Computed values

According to r2SCAN meta-GGA, CdY2Se4 in P2/c has a formation energy of -1.7 eV/atom.
At the r2SCAN+rVV10 level, PdBa2F6 in Cmce shows a formation energy of -3.3 eV/atom.
At the r2SCAN+rVV10 level, nickel diselenide (NiSe2) in Fd-3m shows a formation energy of -0.3 eV/atom. Measurements on NiSe2 (Pa-3) find a formation enthalpy of -109 kJ/mol (give or take 0.044, at 298 K).
At the r2SCAN+rVV10 level, Be(OH)2 in C2 shows a formation energy of -1.8 eV/atom. When Be(OH)2 (alpha) is measured, the formation enthalpy is -215.7 kcal/mol (298 K).